Computed values

DFT (r2SCAN) predicts that TiV₂Co₆Sn₃ in No. 71 (at a pressure of 16 GPa) has a calculated band gap of 0.0 eV.
hybrid DFT (HSE06) predicts that HgPbS in No. 156 has a calculated band gap of 0.4 eV.
PBEsol+SOC predicts that ScIrCoGa in F-43m has a calculated band gap of 0.0 eV.
HSE03 predicts that MgCuZn₂ in No. 123 has a calculated band gap of 0.0 eV.
DD-r2SCANH predicts that NbOIBr2 in C2 has a calculated band gap of 2.6 eV.
M11 gives SrCa2O3 in P-3m1 (at 4 GPa) a calculated band gap of 10.2 eV.
hybrid DFT (HSE06) predicts that CrVO4-type InPO4 in Cmcm has a calculated band gap of 4.5 eV. In experiments on it, the band gap is 4.5 eV (orthorhombic).
r2SCAN+D3(BJ) predicts that Cs₄Sr₄P₂BiAs in No. 107 has a calculated band gap of 1.6 eV.
DFT (LDA) predicts that Zr2SiPTe2 in P-4m2 has a calculated band gap of 0.0 eV.
hybrid DFT (HSE06) predicts that La7In in Fm-3m (+3% uniaxial strain along [110]) has a calculated band gap of 0.0 eV.
HSE03 predicts that Hf₂Zn₂Sn in No. 65 has a calculated band gap of 0.0 eV.
DFT (r2SCAN) gives Ga₃NP₂ in No. 119 (-3% strain applied along the [001] axis) a calculated band gap of 0.8 eV.
TM predicts that Sc₂SnSe₅ in No. 2 has a calculated band gap of 0.0 eV.
hybrid DFT (HSE06) gives Ga₅As₄Sb in No. 160 (at a pressure of 3 GPa) a calculated band gap of 0.6 eV.
hybrid DFT (HSE06) gives GeI₂ in No. 156 a calculated band gap of 2.6 eV. When GeI2 (P-3m1) is measured, the band gap is 2.59 eV (optical measurement).
HISS+SOC predicts that TiNi₃ in No. 69 has a calculated band gap of 0.0 eV.
HSEsol+SOC predicts that CdPbGeO₄ in No. 26 ((100) plane strained biaxially by -0.8%) (remark: doubtful) has a calculated band gap of 0.4 eV.
hybrid DFT (HSE06) gives MnIn in No. 191 (+1% strain applied along the [11-20] axis) a calculated band gap of 0.0 eV.
HSEsol predicts that RbNaIn₂Si₂ in No. 99 (in the unit cell of KNaIn₂Si₂) has a calculated band gap of 0.0 eV.
hybrid DFT (HSE06) predicts that Zn2Mg2SeTe3 in R3m (+2% uniaxial strain along [11-20], other dimensions held) has a calculated band gap of 2.3 eV.
LAK gives FePb2 in P42/mnm (remark: not the ground state) a calculated band gap of 0.0 eV.
HISS+SOC gives W₂Mo₂Si₇Ge in No. 107 (at a pressure of 1.5 GPa) a calculated band gap of 0.0 eV.
hybrid DFT (HSE06) predicts that Ca₃AlO in No. 221 (-1% strain applied along the [110] axis) has a calculated band gap of 0.0 eV.
r2SCAN+D3(BJ)-ATM gives CsRb₃H₄Se₄ in No. 1 a calculated band gap of 3.1 eV.
DFT (r2SCAN) gives Pt₂PdGa in No. 123 a calculated band gap of 0.0 eV.
r2SCAN-L predicts that TiVWSi₆ in No. 42 has a calculated band gap of 0.0 eV.
r2SCANh+SOC gives In₂Al₃Sb₅ in No. 160 a calculated band gap of 1.2 eV.
PBEsol+D3(BJ) gives BeTe in P42/mnm a calculated band gap of 1.9 eV. Experiment gives BeTe (F-43m) a band gap of 2.8 eV.
hybrid DFT (HSE06) gives ScAgSeTe in R-3m (at 0.5 GPa) a calculated band gap of 1.7 eV.
vdW-DF3-opt1 predicts that ZrTi₃S₇Se in No. 156 (in the unit cell of ZrSn₃S₇Se) (remark: doubtful: the gap is so narrow that the bands may be crossed or inverted) has a calculated band gap of 0.1 eV.
HSE12s gives CaCoAuGe₂ in No. 22 a calculated band gap of 0.0 eV.
DFT (r2SCAN) predicts that InAsS₄ in No. 82 has a calculated band gap of 2.3 eV.